First-principles data

[HSE06+D3(BJ)] TeBiBr (space group P3m1): ΔEf = -0.6 eV per atom [expt.: formation enthalpy -0.4394 eV/atom (298 K, from decomposition vapour pressure data)]
[HSE06] ZrMo3N2 (space group Amm2) (remark: without LO-TO splitting): maximum zone-center phonon frequency (no LO-TO splitting) = 705 1/cm